Simulation summary

## SnMg₄SiO₈ in #156
GGA-PBEsol results
theoretical band gap: 3.0 eV

## GaCoFeRu in #216
HSE03 results
net moment: 1.2 μB per atom

## MoSbF₆ in #148
r²SCAN results
largest spin moment on one atom: 2.592 μB
median energy of the optical transitions: 8.428 eV

## BiPd₆Te₂ in #107
r²SCAN results
volume: 20 Å³ per atom

## antifluorite Mg₂Si, [111] axis strained uniaxially by +2.4%
PET-MAD-S 1.6 (machine-learned potential) results
remark: without LO-TO splitting
top optical phonon: 286 cm⁻¹
measured: unstrained Mg2Si (Fm-3m): highest zone-centre phonon 267 cm⁻¹ (at 300 K)

## ZrSn3Se6Te2 in P3m1, on the lattice of ZrPt3Se6Te2
rev-vdW-DF2 results
density of states within about 0.4 eV of the Fermi level: 0.374 states/eV per atom

## Sc₂CoO in #166, [0001] axis strained uniaxially by -1%
r²SCAN results
density of states within about 0.2 eV of the Fermi level: 0.689 states/eV per atom
mean Fermi velocity: 3.024 10⁵ m/s
energy relative to the unstrained cell: 0.764 meV/atom
uniaxial stress, positive in tension: -2.133 GPa

## MgZnZr2P4O16 in C2/m
WC results
theoretical band gap: 3.4 eV

## C₁₈H₈N₄O₂ in #14, at 2 GPa
r²SCAN+D3(BJ) results
volume: 9 Å³ per atom
measured: C18H8N4O2 (P21/c) at ambient pressure: volume 10.16 Å³/atom (296 K, diffraction)

## NiPdIn2 in Pmm2
r²SCAN results
volume: 16 Å³ per atom

## TaNi in Pm-3m, on the lattice of TaCu
MS2 results
remark: doubtful
mean Fermi velocity: 3.378 10⁵ m/s

## Al₅InN₅Sb in #8
r²SCAN results
volume: 14 Å³ per atom

## GaMn₂AgTe₄ in #121
r²SCAN results
remark: not the ground state
density of states within about 0.2 eV of the Fermi level: 0.028 states/eV per atom
spin polarisation near the Fermi level: 18.62 %
largest spin moment on one atom: 4.264 μB

## Mg₄Ca₄Si₃Ge in #107, (001) in-plane biaxial strain of +1.5%
SOGGA11 results
volume: 26 Å³ per atom

## alpha-Li₃N, (0001) in-plane biaxial strain of -2%
r²SCAN results
volume: 10 Å³ per atom
measured: unstrained Li3N (P6/mmm): volume 11.36 Å³/atom (diffraction)

## Cd₂Hg₂S₃Te in #8
Stillinger-Weber (force field) results
remark: without LO-TO splitting
top optical phonon: 364 cm⁻¹

## Pt₄SiGe₃ in #6
MACE-MPA-0 (machine-learned potential) results
remark: without LO-TO splitting
top optical phonon: 338 cm⁻¹

## Ni₂Pt₂Pd₃Fe₃ in #6, constrained to the Fe₃Co₃Pt₂Ni₂ lattice
GGA-PBEsol results
density of states within about 0.2 eV of the Fermi level: 0.894 states/eV per atom
spin polarisation near the Fermi level: -50.09 %
largest spin moment on one atom: 2.834 μB

## PtCuO4 in I41md
r²SCAN results
net moment: 0.3 μB per atom

## Pb₂Ni₂LaCa in #164
HSE results
theoretical band gap: 0.0 eV

## Cu₂Pt₃ in #166
r²SCAN results
density of states within about 0.2 eV of the Fermi level: 0.826 states/eV per atom
shear modulus (Hill average): 70.82 GPa
Young's modulus (Hill average): 192.4 GPa
elastic constant C11: 389.3 GPa
elastic constant C12: 169.4 GPa
elastic constant C13: 151.9 GPa

## Bi₂Ag₂CuFr₃ in #12, constrained to the Fr₃CuAg₂Sb₂ lattice
HSE results
theoretical smallest direct gap: 1.719 eV

## In₃AgAu₃Sb₂ in #119, (110) in-plane biaxial strain of -3%, no out-of-plane cell relaxation
MGGAC results
density of states within about 0.2 eV of the Fermi level: 0.257 states/eV per atom

## RuO2 in P42/mnm, -1% biaxial strain in the (001) plane
MACE-MPA-0 (machine-learned potential) results
energy relative to the unstrained cell: 1.576 meV/atom
mean in-plane stress, positive in tension: -2.313 GPa